First-principles data

Crystal  Symmetry  System  lab value  Method  Remark  Result
CuNiO2  C2/m  -0.5% biaxial strain in the (001) plane  CuNiO2 (phase not stated): band gap = 2.4 eV (sol-gel film on p-Si)  HSE06  doubtful  calculated band gap 2.38 eV
MgZnTl2F6  Fm-3m  -  -  r2SCAN  -  lattice constant a 8.200 Å; density 7.379 g/cm³; mean distance to the nearest neighbour 2.208 Å
tetragonal CsCd$_4$P$_2$As  #123  -  -  r2SCAN  -  hole mass (harmonic mean over directions) 0.292 m_e
monoclinic PbZn$_3$Hg$_2$S$_5$Se  #8  -  -  PBEsol  -  elastic Debye temperature 186.4 K
SnTiGe2Te2  P4mm  +2.4% axial strain in the [001] direction  -  PBEsol  -  density of states within about 0.2 eV of the Fermi level 0.449 states/eV per atom; energy relative to the unstrained cell 2.573 meV/atom; uniaxial stress, positive in tension 1.459 GPa
rock salt ZnO  #225  uniaxial strain ∥ [001]: -0.5%  ZnO (P63mc): highest zone-centre phonon = 552 cm⁻¹ (the silent B1 mode, at 10 K, by inelastic neutron scattering, on a single crystal)  r2SCAN  without LO-TO splitting  top optical phonon 258 cm⁻¹
rhombohedral ZnZrF$_6$  #148  -  -  PBEsol  doubtful  lattice constant a 5.677 Å; lattice constant c 13.95 Å; mean distance from the Zn site to its 6 nearest neighbours 2.019 Å
hexagonal CsPbCO$_3$F  #187  (0001) plane strained biaxially by +1%  -  PBEsol+SOC  -  energy relative to the unstrained cell 1.040 meV/atom; mean in-plane stress, positive in tension 0.928 GPa
tetragonal Mg$_3$Y$_2$Hf  #123  -  -  mBEEF  -  energy of formation 0.01 eV per atom
HfAg5  P4/mmm  -  -  HSE06  -  energy of formation 0.07 eV per atom
tetragonal ZnGeN$_2$  #122  +1% biaxial (001) strain at constant perpendicular cell length  -  PBEsol  -  energy relative to the unstrained cell 2.183 meV/atom; mean in-plane stress, positive in tension 3.819 GPa
Pt2B  P63/mmc  +0.75% biaxial strain in the (0001) plane  -  OFR2  -  volume 12.8 Å³ per atom
orthorhombic RbSc$_2$Cl$_7$  #65  (001) plane strained biaxially by -3%  -  r2SCAN  -  energy relative to the unstrained cell 16.57 meV/atom; mean in-plane stress, positive in tension -3.585 GPa
SrCdSn  P63mc  -  -  rMS-RPBEl  -  volume 30.0 Å³ per atom
orthorhombic Mg$_2$MnRuAl$_2$  #65  -  -  N12  -  net moment 0.40 μB per atom
rhombohedral Y$_2$GaC  #166  -  -  PET-OMat-S (machine-learned potential)  -  elastic constant C44 36.66 GPa; Poisson's ratio (Hill average) 0.242; longitudinal speed of sound in a polycrystal 4.853 km/s; transverse speed of sound in a polycrystal 2.831 km/s; elastic Debye temperature 336.8 K
rock salt ScN  -  -  ScN (Fm-3m): highest zone-centre phonon = 340.7 cm⁻¹ (film, spectroscopic ellipsometry)  r2SCAN  without LO-TO splitting  top optical phonon 306 cm⁻¹
tetragonal FeCu$_5$Pt$_2$  #139  -  -  MACE-MPA-0 (machine-learned potential)  not the ground state  energy of formation -0.08 eV per atom
monoclinic ordered RbSi$_{0.5}$Ge$_{0.5}$H$_3$  #6  -  -  r2SCAN+SOC  -  volume 18.6 Å³ per atom
WO3  P-421m  -  -  r2SCAN  -  lowest optical phonon at the zone centre (negative if imaginary) -54.18 cm⁻¹
monoclinic K$_2$Na$_2$GeO$_4$  #12  -  -  SevenNet-l3i5+D3(BJ) (machine-learned potential)  -  energy of formation -1.47 eV per atom
monoclinic Si  #11  at 2 GPa  Si (diamond, Fd-3m) at ambient pressure: highest zone-centre phonon = 521 cm⁻¹ (Raman scattering)  r2SCAN  without LO-TO splitting  top optical phonon 567 cm⁻¹
monoclinic RbSbO$_2$  #15  -  -  HSE06  -  calculated band gap 3.22 eV
orthorhombic Hg$_3$S$_2$Se  #71  in the Cd$_3$S$_2$Se lattice  -  PBEsol  -  mean distance to the nearest neighbour 2.696 Å; mean distance from the Hg site to its 6 nearest neighbours 2.739 Å
RbK2ReO4  I-4  -0.8% biaxial strain in the (001) plane  -  HSE06  -  lattice constant a 6.226 Å; lattice constant c 8.187 Å; density 4.331 g/cm³; mean distance to the nearest neighbour 2.156 Å; shortest distance from Re to its first shell of neighbours 1.807 Å; longest distance from Re to its first shell of neighbours 1.807 Å
tetragonal AgCuSc$_2$Se$_4$  #121  +1.5% strain along the [001] axis, no transverse cell relaxation  -  PBEsol  -  energy relative to the unstrained cell 1.114 meV/atom; uniaxial stress, positive in tension 0.949 GPa
tetragonal Ba$_2$ZnTe$_2$F$_2$  #115  -  -  HSE06  -  lattice constant a 4.424 Å; lattice constant c 9.660 Å; density 5.561 g/cm³; mean distance to the nearest neighbour 2.680 Å
In5P4Sb  R3m  -  -  sX-LDA  -  calculated band gap 0.00 eV
LiNbCu4  F-43m  -  -  PBEsol  -  energy of formation 0.13 eV per atom
orthorhombic ZrAuAg$_2$  #25  -  -  PBEsol  -  density of states within about 0.2 eV of the Fermi level 0.614 states/eV per atom; mean Fermi velocity 4.549 10⁵ m/s; shear modulus (Hill average) 34.55 GPa; Young's modulus (Hill average) 95.12 GPa; Drude plasma energy (mean over directions) 4.859 eV; resistivity times mean free path, ρλ (mean over directions) 11.33 10⁻¹⁶ Ω m²
trigonal Pt$_3$Se$_4$Te$_2$  #156  at 0.5 GPa  -  rVV10  -  density of states within about 0.2 eV of the Fermi level 0.350 states/eV per atom
CuZnSn2Sb4  I-4  at 4.5 GPa  -  LDA  -  density of states within about 0.2 eV of the Fermi level 0.310 states/eV per atom